Calculated properties

## monoclinic Ni4Au5 (C2/m), non-spin-polarized
DFT-PBEsol results
remark: doubtful
mean density of states in a window of roughly ±0.4 eV centred on E_F: 1.612 states/eV per atom

## cubic Al7Co (Fm-3m)
r2SCAN+rVV10 results
volume: 15 Å^3/atom

## tetragonal CoTi2 (I4/mmm), uniaxial strain ε = -1.2% along [110]
DFT-HSE06 results
theoretical band-gap energy: 0.0 eV
experiment: unstrained CoTi2 (Fd-3m): band gap 0 eV (a metal, no gap)

## cubic perovskite GaLaO3
WC results
effective mass of electrons: 0.59 m0

## tetragonal CdBa2F6 (I4/mmm), lattice parameters set to Ba2CoF6 values
DFT-PBEsol results
theoretical band-gap energy: 3.6 eV

## trigonal Sn3S2Se4 (P3m1)
MACE-MPA-0+D3(BJ) (machine-learned potential) results
lowest optical phonon frequency at Γ (imaginary shown as negative): 18.45 cm^-1

## tetragonal SnInMgAs (P4mm)
DFT-HSE06 results
mean density of states in a window of roughly ±0.2 eV centred on E_F: 0.398 states/eV per atom

## KPH (P1), +3% uniaxial strain along [100]
DFT-PBEsol results
E_strained − E_unstrained: 0.289 meV atom⁻¹
uniaxial stress (tension positive): 0.369 GPa

## chalcopyrite GaCuS2, -2.4% (110) biaxial strain
DFT-HSE06 results
lattice parameter a: 5.346 angstrom
c-axis lattice parameter: 10.28 angstrom
density ρ: 4.466 g/cm^3
avg. NN distance r_NN: 2.272 angstrom
smallest first-neighbour distance of sulfur: 2.266 angstrom
d_max from S to its first coordination shell: 2.309 angstrom
experiment: unstrained GaCuS2 (chalcopyrite, I-42d): a = 5.351, c = 10.478 Å (single crystal, 293 K, single-crystal X-ray diffraction); unstrained GaCuS2 (gallite, I-42d): density 4.35 g/cm³ (calculated from X-ray cell)

## hexagonal Hf2S (P6_3/mmc), uniaxial strain ε = -1.6% along [1-100]
MACE-MPA-0 (machine-learned potential) results
volume: 19 Å^3/atom

## trigonal Mo2ZrO8 (P-3m1), at a pressure of 4.5 GPa
rev-vdW-DF2 results
theoretical lowest direct bandgap: 3.098 eV

## HfNb3Si2C6 (P3m1)
rMS-RPBEl results
mean density of states in a window of roughly ±0.4 eV centred on E_F: 0.374 states/eV per atom

## KBaAs (P-62m)
N12 results
C13: 13.08 GPa
C33: 48.07 GPa
C44: 13.40 GPa
Poisson's ratio (Hill): 0.289
longitudinal wave velocity of the polycrystalline aggregate: 3.140 km/s
v_t (polycrystal): 1.712 km/s

## monoclinic Ga6PAs5 (C2)
GLLB-SC results
directionally averaged hole effective mass (harmonic mean): 0.128 m0

## t-HfO2, uniaxial strain ε = -0.8% along [110]
HSE12 results
theoretical band-gap energy: 6.8 eV
experiment: HfO2 (phase not stated): band gap 6.0 eV (gate oxide)

## orthorhombic NiPtZr2 (Amm2)
LAK results
mean density of states in a window of roughly ±0.2 eV centred on E_F: 0.503 states/eV per atom
mean Fermi speed: 3.959 10⁵ m/s

## trigonal Hg3Cd3S4Te2 (P3m1)
PBEsol+D3(BJ) results
theoretical band-gap energy: 0.0 eV

## monoclinic Ge8S5SeTe2 (P2/m)
MACE-MPA-0 (machine-learned potential) results
shear modulus (VRH average): 31.00 GPa
aggregate Young's modulus Y (VRH): 77.38 GPa
Poisson's ratio (Hill): 0.248
longitudinal wave velocity of the polycrystalline aggregate: 4.290 km/s
v_t (polycrystal): 2.483 km/s
elastic Debye temperature θ_D: 292.0 K

## monoclinic AuSrO2 (C2/m), uniaxial strain ε = -0.5% along [010]
DFT-r2SCAN results
effective mass of electrons: 0.54 m0

## hexagonal PdCrP (P-62m), 120° magnetically ordered state
DFT-r2SCAN results
net magnetic moment μ: 0.0 Bohr magnetons per atom

## SrCaTe4 (P4/nbm), +1.6% uniaxial strain along [110]
HSEsol results
theoretical lowest direct bandgap: 1.688 eV

## tetragonal AgLaSe (P4/nmm)
MS0 results
mean density of states in a window of roughly ±0.2 eV centred on E_F: 0.158 states/eV per atom

## Be3Hg2S3Te2 (I-4m2)
DFT-HSE06 results
theoretical band-gap energy: 0.9 eV

## trigonal Cd5BeS6 (P3m1)
DFT-r2SCAN results
theoretical band-gap energy: 1.7 eV